Simulation summary

Within GW (G0W0 from PBE), ZrNF (F-43m) (+0.5% axial strain in the [001] direction) is found to have a calculated energy gap of 4.4 eV.
WMoO6 (P6/mmm) was studied in DFT-PBEsol, where its calculated energy gap equals 0.2 eV.
HfZr₄CN₄ (R3m) (-1.5% equibiaxial strain in (0001)) was studied in vdW-DF2, where its calculated energy gap equals 0.0 eV.
Ti₅Sn₃ (P6₃/mcm) (under biaxial strain of +2.4% in the (0001) plane, other dimensions fixed) was studied in PW91, where its calculated energy gap equals 0.0 eV.
Within GLLB-SC, Ga₂SeS (P-6m2) (+1% axial strain in the [1-100] direction) is found to have a calculated energy gap of 1.8 eV.
InAlS₃ (Cm) (-3% uniaxial deformation along [010], cell otherwise fixed) was studied in PBE+D3(BJ), where its calculated energy gap equals 0.8 eV.
A 2D slab of Ge₂MoCrTe₆ (+2% in-plane uniaxial strain perpendicular to the shortest lattice vector) was studied in rSCAN, where its calculated energy gap equals 0.5 eV.
Within DFT-r2SCAN, SnGeSi₂O₈ (Immm) (lattice parameters set to TiGeSi₂O₈ values) is found to have a calculated energy gap of 3.9 eV.
In the lab, Ga2AlN3 (alloy, P63mc) shows a band gap of 4.09 eV (film, photoluminescence peak). Ga2AlN3 (P3m1) (+1.2% uniaxial strain along [11-20]) was studied in DFT (LDA), where its calculated energy gap equals 2.6 eV.
ScAl₂InO₆ (R3) (lattice parameters set to ScInGa₂O₆ values) was studied in DFT (LDA), where its calculated energy gap equals 3.2 eV.
Ge₃Si₁₁ (R3m) (+1% axial strain in the [0001] direction) was studied in PBE0, where its calculated energy gap equals 1.5 eV.
Experiment gives SnSSe (alloy, P-3m1) a band gap of 1.59 eV (nanostructure, diffuse reflectance). Within DFT-HSE06, Janus SnSSe is found to have a calculated energy gap of 1.5 eV.
Within HSE06@PBE, GeSi₃O₈ (P-4) (+1.5% equibiaxial strain in (001)) is found to have a calculated energy gap of 7.1 eV.
Within DFT-PBE, a 2D slab of SnPt₂Te₆ is found to have a calculated energy gap of 0.4 eV.
Co2NiGe2Si (P3m1) was studied in DFT-r2SCAN, where its calculated energy gap equals 0.0 eV.
HfZr₂TiS₈ (P-4m2) was studied in DFT-r2SCAN, where its calculated energy gap equals 0.6 eV.
As measured, LiInO2 (I41/amd) has an optical gap of 4.0 eV (from a Tauc plot, at an unstated temperature, by diffuse reflectance, on a powder). Within HSE06@PBE, alpha-LiFeO2-type LiInO₂ is found to have a calculated energy gap of 3.3 eV.
Measurements on unstrained AlN (wurtzite, P63mc) find a band gap of 6.2 eV (298 K). Within GW (G0W0 from PBE), wurtzite AlN (P63mc) (+0.8% biaxial strain in the (11-20) plane) is found to have a calculated energy gap of 5.7 eV.
Within DFT-HSE06, HfSiC₂ (P6₃mc) (-1.6% equibiaxial strain in (0001)) is found to have a calculated energy gap of 1.4 eV.
GeSiN₂O (Cm) (-1.5% equibiaxial strain in (001)) was studied in HSE06@PBE, where its calculated energy gap equals 5.5 eV.
WMo₂VO₈ (Pmm2) was studied in DFT-PBE, where its calculated energy gap equals 0.0 eV.
When BeS (F-43m) is measured, the band gap is 5.5 eV. wurtzite BeS was studied in DFT (LDA), where its calculated energy gap equals 3.3 eV.
Within DFT-PBEsol, La₃ScIn₄ (I4mm) is found to have a calculated energy gap of 0.0 eV.
Within DFT-HSE06, Zn₂SSe (P3m1) is found to have a calculated energy gap of 2.5 eV.